Computed values

NiWO4 (P2/c) | hybrid DFT (HSE06) (remark: not the ground state) | lattice constant a: 4.614 Å | lattice constant b: 5.675 Å | lattice constant c: 4.902 Å; vs lab value: a = 4.599, b = 5.664 Å (monoclinic wolframite, 300 K, powder XRD, on the paper's own axes)